Computed values

[PBEsol+DMFT] tetragonal LuFe2Si2 [I4/mmm, #139]: max. long-lived d moment (PM state) = 0.360 μ_B, largest instantaneous d-shell magnetic moment = 1.698 μ_B, quasiparticle mass enhancement = 1.435
[DFT-r2SCAN] Hf2Zr2NbN5 [I4mm], P substituting for N (next to 4 Hf and 2 Zr), 1 in 25: average DOS within approximately ±0.4 eV of the Fermi level = 0.306 states/eV per atom
[r2SCAN+D3(BJ)] YNb2Pd9 [P4/mmm], neutral Nb-on-Pd antisite (site 3 of 4), 24-atom cell, from the pure elements: E_form = -0.01 eV
[HISS] rhombohedral Zr2GaC(11-20) [R3m, #160], 4.9 Å film: calculated Eg = 0.00 eV
[DFT-PBEsol] cubic HfCoNiGa(110) [F-43m, #216], 8.5 Å film: surface energy per unit area = 1.91 J/m2
[DFT-r2SCAN] MnGa6 [Cmcm]: average DOS within approximately ±0.4 eV of the Fermi level = 0.277 states/eV per atom
[GAM] orthorhombic BaNiO2(100) [Cmcm, #63], 5.6 Å film: ionisation energy = 2.34 eV
[HLE17] trigonal Rb2ZrF6 [P-3m1, #164], O replacing F, 1 in 18: total spin moment per cell = 1.002 μ_B, largest on-site spin moment = 0.787 μ_B
[DFT-r2SCAN] monoclinic PtNi5GeSi5 [Pm, #6]: lattice parameter along the a axis = 5.648 angstrom, b-axis length = 3.324 angstrom, cell parameter along the c axis = 7.810 angstrom
[DFT-HSE06] rhombohedral Co2Se3(0001) [R-3c, #167], 7.7 Å film (remark: doubtful): electron affinity (EA) = 5.43 eV
[DFT-r2SCAN] trigonal Ru5Ni3 [P3m1, #156], Cu replacing Ru (site 2 of 5), 5% Cu (remark: doubtful: the cells may be in different spin or electronic states, so their differences needn't come from the stated change): average DOS within approximately ±0.4 eV of the Fermi level = 1.115 states/eV per atom
[r2SCAN+D3(BJ)] alpha-V2O5 [Pmmn], (100) surface, 3.5 Å film: calculated smallest valence-to-conduction band gap at the same k-point = 2.776 eV [expt.: bulk V2O5 (Pmmn): smallest direct gap = 2.3 eV (powder, diffuse reflectance)]